Er2CdS4 spinel: calculated and measured properties

### Lattice constant a
| source | value | notes |
|---|---|---|
| OFR2 | 11.07 Å | calculated |
| HSE06 | 11.17 Å | calculated |
| PBEsol | 11.05 Å | calculated |
| r2SCAN | 11.15 Å | calculated |
| HSEsol | 11.05 Å | calculated |
| PBE0 | 11.15 Å | calculated |
| HSE06+D3 | 11.02 Å | calculated |
| PBE | 11.22 Å | calculated |
| AM05 | 11.08 Å | calculated |
| vdW-DF-cx | 11.08 Å | calculated |
| rVV10 | 11.24 Å | calculated |
| r2SCAN+rVV10 | 11.11 Å | calculated |
| B3LYP | 11.31 Å | calculated |
| LDA | 10.94 Å | calculated |
| expt. | 11.1 Å | spinel |
| expt. | 11.19 Å | spinel |

### Band gap
| source | value | notes |
|---|---|---|
| r2SCAN+U, with Er³⁺ and U = 5 eV, on the r2SCAN structure | 1.44 eV | calculated |
| expt. | 1.8 eV | spinel |

### Density
| source | value | notes |
|---|---|---|
| r2SCAN | 5.51 g/cm³ | calculated |
| r2SCAN+rVV10 | 5.57 g/cm³ | calculated |
| expt. | 5.47 g/cm³ | spinel, X-ray density |
| expt. | 5.41 g/cm³ | spinel, experimental |

### Volume
| source | value | notes |
|---|---|---|
| revPBE | 25.84 Å³/atom | calculated |
| optB86b-vdW | 24.6 Å³/atom | calculated |
| rVV10 | 25.37 Å³/atom | calculated |
| vdW-DF2 | 26.7 Å³/atom | calculated |
| r2SCANh | 24.72 Å³/atom | calculated |
| LAK | 25.49 Å³/atom | calculated |
| LDA | 23.36 Å³/atom | calculated |
| PBE0 | 24.78 Å³/atom | calculated |
| HSEsol | 24.11 Å³/atom | calculated |
| PBE | 25.2 Å³/atom | calculated |
| PBEsol | 24.1 Å³/atom | calculated |
| r2SCAN | 24.74 Å³/atom | calculated |
| BEEF-vdW | 25.49 Å³/atom | calculated |
| HSE06 | 24.88 Å³/atom | calculated |
| expt. | 24.42 Å³/atom | diffraction |